How well do first-principles methods describe C7H5Cl5OTi (P-1)?

Volume. Calculations give 15.03 Å³/atom with r2SCAN+rVV10. Measurements give 15.56 Å³/atom (123 K, diffraction).